First-principles data

Experiment gives undoped AgAlS2 (I-42d) a band gap of 3.19 eV (single crystal, 300 K, thermoreflectance).
Task: estimate the HISS result for a Mo-for-Ag substitution (MoAg) in chalcopyrite silver aluminium sulfide (1 in 8).
Answer: theoretical largest energy gap near the Fermi level 1.512 eV, theoretical energy gap between occupied and unoccupied states 1.512 eV, net spin magnetic moment per cell 5 μB and max. atomic spin moment m_s 3.485 μB

Q: What does DFT-HSE06 give for a neutral Be vacancy (site 2 of 2) in Be2ZnTe3 in Cc (36-atom cell) (remark: doubtful: a hybrid seldom loses a moment, so this one has probably kept a false state from its start)?
A: The theoretical largest energy gap near the Fermi level is 2.576 eV, the theoretical energy gap between occupied and unoccupied states is 0.000 eV, the net spin magnetic moment per cell is 0.000 μB and the max. atomic spin moment m_s is 0.021 μB.

In experiments on ZnCu2Sr2O2S2 (I4/mmm), the band gap is 2.7 eV.
Task: estimate the DFT (LDA) result for ZnCu₂Sr₂O₂S₂ in I4/mmm, tetragonal.
Answer: theoretical largest energy gap near the Fermi level 0.792 eV and theoretical energy gap between occupied and unoccupied states 0.792 eV

Task: estimate the DFT-r2SCAN result for a Ga-for-Co substitution (GaCo) in Co₂CdF₆ in P3̄1m, trigonal (1 in 6).
Answer: theoretical largest energy gap near the Fermi level 0.922 eV and theoretical energy gap between occupied and unoccupied states 0.000 eV